Task: estimate the DFT (LDA) result for AlBP2 in P-4m2, tetragonal ((001) biaxial strain, ε = +0.5%).
Answer: theoretical band-gap energy 0.67 eV

Task: estimate the vdW-DF-cx result for Ag3BiTe4 in I-42m, tetragonal.
Answer: V/N 34.2 Å3/atom

Q: What does PET-OMAD-S (machine-learned potential) give for BaCuBi in P-6m2, hexagonal?
A: The V/N is 29.9 Å3/atom.
Experimentally, BaCuBi (P63/mmc) has a volume of 30.43 Å³/atom (diffraction).

Q: What does r2SCAN+SOC give for AgPt5 in C2/m, monoclinic?
A: The theoretical band-gap energy is 0.00 eV.

Q: What does DFT-PBEsol give for Mg3Ga2O6 in R3m (-2.4% biaxial strain in the (0001) plane)?
A: The V/N is 10.8 Å3/atom.

Q: What does r2SCAN+rVV10 give for Al4NAs3 in Amm2, orthorhombic ((010) biaxial strain, ε = +1%) (remark: doubtful: the average over energy may be far from the value at the Fermi level itself, and can even change the other way)?
A: The density of states N(E) averaged over approximately EF ± 0.2 eV is 0.083 states/eV per atom.

Q: What does hybrid DFT (HSE06) give for ScZnAlO4 in R3m, rhombohedral (ε_[0001] = -1.2%, uniaxial)?
A: The theoretical band-gap energy is 5.13 eV.

Task: estimate the hybrid DFT (HSE06) result for ordered Mg2Si0.5Ge0.5O4 in P3m1, trigonal.
Answer: theoretical band-gap energy 5.92 eV